Computed values

[HISS] Sn₂PbSi (space group C2, monoclinic), using the Sn₂GeSi cell parameters (remark: doubtful): theoretical band gap Eg = 0.52 eV
[rVV10] AuGaS₂ (space group I4̄2m, tetragonal): theoretical band gap Eg = 1.55 eV
[GGA-PBEsol] Sr₃CaS₄ (space group Pm3̄m, cubic): theoretical Eg^dir = 2.258 eV
[PBE0-1/3] MnTe (space group Cmc2₁, orthorhombic), +2.4% strain along the [100] axis, no transverse cell relaxation: theoretical band gap Eg = 4.32 eV [measured: unstrained MnTe (B8, P63/mmc): optical gap = 1.3 eV]
[SevenNet-l3i5 (machine-learned potential)] Gd₂AsO₂ (space group I4/mmm, tetragonal): bulk modulus K = 65 GPa
[HSE06 hybrid DFT] BaHfBi₂ (space group R3̄m, rhombohedral), under biaxial strain of +2% in the (0001) plane: atomic volume = 34.8 A^3/atom
[r2SCAN+rVV10] SnMo₂S₅Se (space group Cm, monoclinic), under biaxial strain of -1% in the (001) plane: a = 13.62 Å, lattice parameter b = 3.308 Å, lattice parameter c = 8.756 Å, crystal density = 4.941 g/cm³, mean nearest-neighbor separation = 2.456 Å, minimum first-shell distance around Mo = 2.370 Å
[GGA-PBEsol] CsIrTe₂ (space group R3̄m, rhombohedral): E_f = -0.50 eV per atom
[MACE-MPA-0 (machine-learned potential)] ScBN2 (space group R3m) (remark: without LO-TO splitting): top zone-centre optical mode = 1025 cm^-1
[vdW-DF3-opt2] PtTe2 (space group P-3m1): theoretical band gap Eg = 0.00 eV [measured: PtTe2 (layered 1T, P-3m1): band gap = 0.5 eV (monolayer, scanning tunneling spectroscopy)]
[r2SCAN meta-GGA] RbCsCaH₄ (space group I4mm, tetragonal) (remark: without LO-TO splitting): top zone-centre optical mode = 1095 cm^-1
[r2SCAN meta-GGA] MgRuIrAl (space group F4̄3m, cubic): E_f = -0.50 eV per atom
[rVV10] NbMo₂Se₂Te₄ (space group P3m1, trigonal), under 3 GPa pressure (remark: without LO-TO splitting): top zone-centre optical mode = 284 cm^-1
[AM05] Ba2Mg2P2O (space group I4/mmm): theoretical band gap Eg = 0.37 eV
[PBEsol+U] Ra₂ErMoO₆ (space group Fm3̄m, cubic) (remark: doubtful): atomic volume = 14.8 A^3/atom
[PET-OMAD-S (machine-learned potential)] NiSb2 (space group Pnnm): Hill shear modulus = 34.04 GPa, Young's modulus E in the Hill approximation = 90.88 GPa, isotropic Poisson ratio (VRH) = 0.335, longitudinal acoustic velocity (polycrystalline average) = 4.116 km s⁻¹, polycrystalline shear wave velocity = 2.051 km s⁻¹, elastic-constant Debye temperature TD = 249.7 K
[GGA-PBEsol] Al4GeHfO10 (space group Amm2), at 5 GPa (remark: without LO-TO splitting): top zone-centre optical mode = 896 cm^-1
[rev-vdW-DF2] wurtzite InSb (space group P6₃mc, hexagonal): minimum optical phonon frequency ω_min at the Γ point (imaginary modes negative) = 30.30 cm^-1
[MACE-MPA-0 (machine-learned potential)] Ir₄NiAu (space group P4/mmm, tetragonal) (remark: without LO-TO splitting): top zone-centre optical mode = 218 cm^-1
[HSE06 hybrid DFT] RuCuAl₂ (space group R3m, rhombohedral), using the AgCuAl₂ cell parameters: theoretical band gap Eg = 0.00 eV
[r2SCAN meta-GGA] Zr₄CoPd (space group P4/mmm, tetragonal): total magnetic moment per atom = 0.20 μB per atom
[optB86b-vdW] AgAsSe (space group Pnma) (remark: doubtful: it includes the strain energy of another functional's geometry): E_f = 0.01 eV per atom
[MVS] ErMn₂Si₂ (space group I4/mmm, tetragonal): theoretical band gap Eg = 0.00 eV
[MACE-MPA-0 (machine-learned potential)] NbCoGa₂ (space group P4/mmm, tetragonal): minimum optical phonon frequency ω_min at the Γ point (imaginary modes negative) = 122.4 cm^-1
[GGA-PBEsol] YGeTe (space group P4/nmm, tetragonal): crystal density = 6.601 g/cm³, mean nearest-neighbor separation = 2.951 Å, a = 3.990 Å, lattice parameter c = 9.139 Å, ⟨dNN⟩ (Y site, 9-fold coordination) = 3.088 Å
[PET-OMAD-S (machine-learned potential)] Li7Zn (space group Fm-3m) (remark: without LO-TO splitting): top zone-centre optical mode = 394 cm^-1
[GGA-PBEsol] CuAl₂PSe₂ (space group I4̄m2, tetragonal): hole conductivity effective mass (directional harmonic mean) = 0.409 mₑ, Hill shear modulus = 33.04 GPa, Young's modulus E in the Hill approximation = 86.87 GPa, C11 = 133.2 GPa, C12 = 39.94 GPa
[HSE06 hybrid DFT] Pd₃Si (space group C2/m, monoclinic): density of electronic states g(E) within roughly 0.4 eV on either side of the Fermi level = 0.183 states/eV per atom
[SOGGA] LaCo2BGe (space group I4mm): atomic volume = 14.6 A^3/atom
[HSE06 hybrid DFT] gamma′-Ni₃Al, +2% strain along the [001] axis, no transverse cell relaxation: density of electronic states g(E) within roughly 0.2 eV on either side of the Fermi level = 0.228 states/eV per atom, spin polarization ratio near the Fermi energy = 20.86 %, maximum site-projected spin moment = 0.536 μ_B, strain energy Es = 3.201 meV atom⁻¹, uniaxial stress (+ tensile, − compressive) = 4.588 GPa [measured: unstrained Ni3Al (cubic Cu3Au type (L1_2), Pm-3m): ordered moment = 0.075 μB (for Ni, magnetisation)]
[PET-OMAD-S (machine-learned potential)] YPd₅Ge (space group P4/mmm, tetragonal): atomic volume = 16.4 A^3/atom
[PET-MAD-S 1.6+D3(BJ) (machine-learned potential)] HgZnSi₂P₄ (space group I4̄, tetragonal): minimum optical phonon frequency ω_min at the Γ point (imaginary modes negative) = 65.69 cm^-1, average lattice thermal conductivity at 300 K = 7.582 W m-1 K-1, κph(300 K) perpendicular to the c axis = 7.994 W m-1 K-1, c-axis component of the lattice thermal conductivity tensor at 300 K = 6.757 W m-1 K-1, κl,avg (300 K, no isotope scattering) = 7.785 W m-1 K-1